Simulation summary

NbFeSb (space group P6_3mc, hexagonal), constrained to the HfFeSb lattice; DFT (PBEsol); average nearest-neighbor distance ⟨dNN⟩ 2.530 Å; mean distance between the niobium site and the 14 closest atoms 3.055 Å
Ba4Ta2O9 (space group P63/m); r2SCAN meta-GGA; cell volume per atom 17.7 Å^3/atom [measured: volume = 17.83 Å³/atom (diffraction)]